With DFT-LDA, we obtain for Bi substituting for Si in SiC (I-4m2) (under +0.5% of biaxial strain in the (001) plane, 1 in 16) (remark: doubtful: it includes the strain energy of another functional's geometry) a substitution energy of 5.91 eV.
With PBE+D3(BJ), we obtain for the lead tin iodide PbSnI6 (R3, No. 146) a lattice parameter a of 7.561 Å, a lattice constant c of 19.79 Å, a density of 5.527 g/cm³, a ⟨d_NN⟩ of 2.946 Å and an average spacing between neighboring layers of 6.597 Å.
With GGA-PBE, we obtain for Sn2GeSi (P3m1, No. 156) (remark: without LO-TO splitting) a maximum zone-center phonon frequency (no LO-TO splitting) of 314 1/cm.
Calculations on a neutral O vacancy (next to 1 Ti) in BaTiO3 (Pm) (30-atom cell) with GGA-PBEsol (remark: doubtful: the moment doesn't fit the electron count, so bands are partly filled on this k-mesh) yield a calculated largest energy gap near the Fermi level of 1.981 eV and a calculated HOMO-LUMO energy gap ΔE_HL of 0.000 eV. As measured, undoped BaTiO3 (tetragonal, P4mm) has a band gap of 3.2 eV.
Calculations on the (010) face of CuInSSe (Cc, No. 9) (slab thickness = 4.1 Å) with optB88-vdW (remark: doubtful: it includes the strain energy of another functional's geometry) yield a γ_surf of 0.47 J/m².
With PBE+D3, we obtain for the (10-10) surface of Zn2SSe (P63mc) (3.4 Å film) a VBM depth below vacuum of 5.79 eV.
With vdW-DF-cx, we obtain for the cesium yttrium mercury selenide CsYHgSe3 (Cmcm, No. 63) a formation energy per atom of -1.44 eV per atom.
Calculations on a germanium atom occupying a gallium lattice site in zinc-blende GaN (1-in-16 replacement) with GGA-PBEsol yield a lattice parameter a of 4.513 Å, a mean dopant–neighbour distance over the 4 closest atoms of 1.900 Å and a ΔV_atom/V_atom of 1.004 %.
With GGA-PBEsol, we obtain for the (010) face of FeB-type YNi (slab thickness = 8.1 Å) a ⟨d_NN⟩ of 2.545 Å, a z_max − z_min of the slab's atomic positions of 6.010 Å and a shortest nearest-neighbor distance of 2.348 Å.
With rVV10, we obtain for a two-dimensional structure of AgNO2 (Imm2, No. 44) (thickness of 2 layers) an EA of 5.54 eV.
Calculations on NbW2O8 (Amm2) with GGA-PBE yield an atomic volume of 11.9 A^3/atom.
Calculations on ZrSn3Se2S6 (C2/m, No. 12) with PET-MAD-S 1.6+D3(BJ) (machine-learned potential) yield a formation energy per atom of -0.84 eV per atom.
With MACE-MPA-0 (machine-learned potential), we obtain for BaSrZrSnO6 (I4/mmm, No. 139) an atomic volume of 14.7 A^3/atom.
With r2SCAN meta-GGA, we obtain for the (11-20) face of Mg2PCl (P-6m2, No. 187) (slab thickness = 9.0 Å) an EA of 2.85 eV.
With PW91, we obtain for neutral oxygen in an interstitial position in galena (PbS) (Fm-3m, No. 225) (32-atom host supercell) a calculated largest energy gap near the Fermi level of 0.324 eV and a calculated HOMO-LUMO energy gap ΔE_HL of 0.324 eV. Measurements on undoped PbS (NaCl type, Fm-3m) find a band gap of 0.42 eV.
With AM05, we obtain for a tin atom occupying a titanium lattice site in VTiCN (R3m, No. 160) (25% Sn-doped) an electronic DOS in a window of about ±0.4 eV centered on the Fermi energy of 0.486 states/eV per atom.
With r2SCAN meta-GGA, we obtain for Al substituting for Zn (site 3 of 3) in MgZnO2 (C2) (1 in 9) (remark: doubtful: it includes the strain energy of another functional's geometry) a substitution energy of -2.19 eV.
Calculations on a neutral sulfur vacancy (site 1 of 2) in orthorhombic LiGaS2 (32-atom host supercell) with r2SCAN meta-GGA yield a calculated largest energy gap near the Fermi level of 2.868 eV and a calculated HOMO-LUMO energy gap ΔE_HL of 2.868 eV. Experimentally, LiGaS2 (Pna21) has an optical gap of 4.02 eV (at 80 K, from a Tauc plot of absorption, on a single crystal).
With GGA-PBE, we obtain for the (110) face of barium zinc molybdenum oxide Ba2ZnMoO6 (Fm-3m, No. 225) (slab thickness = 5.8 Å) a γ_surf of 0.65 J/m².
With DFT-LDA, we obtain for a neutral oxygen interstitial in copper indium gallium oxide Cu2InGaO4 (P-3m1, No. 164) (32-atom host supercell) a total spin magnetic moment of the cell of 0.000 μB and a largest atomic spin magnetic moment of 0.000 μB.
With GGA-PBEsol, we obtain for NbWGeSi3 (Pm, No. 6) a lattice parameter a of 4.644 Å, a b-axis length of 4.603 Å and a lattice constant c of 7.999 Å.
With rSCAN, we obtain for cubic Ti2C an electronic DOS in a window of about ±0.4 eV centered on the Fermi energy of 0.506 states/eV per atom.
With GGA-PBEsol, we obtain for Sc2In2Al3N7 (R3m) a calculated largest energy gap near the Fermi level of 0.866 eV and a calculated HOMO-LUMO energy gap ΔE_HL of 0.866 eV.
With GGA-PBE, we obtain for the (11-20) face of PbSnSTe (R3m, No. 160) (slab thickness = 8.8 Å) an EA of 3.60 eV.
Calculations on a neutral Ti vacancy (site 2 of 2) in ZrTi3O8 (C222) (36-atom cell) with GGA-PBE (remark: doubtful: the run may have ended in a false, metastable or unconverged electronic or spin state) yield a total spin magnetic moment of the cell of 2 μB and a largest atomic spin magnetic moment of 0.877 μB.
Calculations on Zr4Si5Ge3 (Cm, No. 8) with GGA-PBE yield an electronic DOS in a window of about ±0.4 eV centered on the Fermi energy of 0.259 states/eV per atom.
Calculations on Sr2NbTiO6 (P4/mmm) with GGA-PBE yield an electronic DOS in a window of about ±0.4 eV centered on the Fermi energy of 0.215 states/eV per atom.
Calculations on a neutral germanium vacancy in a sheet of GeBi2Te4 (with +1% equibiaxial in-plane strain applied to a 28-atom cell) with GGA-PBEsol (remark: doubtful) yield a total spin magnetic moment of the cell of 0.211 μB and a largest atomic spin magnetic moment of 0.023 μB.
Calculations on the (010) surface of NiCu5 (C2/m) (5.4 Å film) with GGA-PBE yield a calculated band-gap energy of 0.00 eV.
Calculations on the (101) face of hafnium nickel phosphide Hf4NiP (P4/mcc, No. 124) (slab thickness = 4.0 Å) with GGA-PBEsol yield a γ_surf of 2.01 J/m².
With DFT-LDA, we obtain for a two-dimensional structure of CdI2-type FeBr2 (P-3m1, No. 164) (thickness of 4 layers) an electronic DOS in a window of about ±0.2 eV centered on the Fermi energy of 1.266 states/eV per atom, a spin polarization P close to the Fermi level of -100 % and a largest atomic spin magnetic moment of 3.328 μB.
With r2SCAN meta-GGA, we obtain for a titanium atom occupying a tungsten lattice site (site 1 of 2) in tungsten molybdenum silicide W4MoSi10 (Fmmm, No. 69) (1-in-12 replacement) an electronic DOS in a window of about ±0.4 eV centered on the Fermi energy of 0.162 states/eV per atom.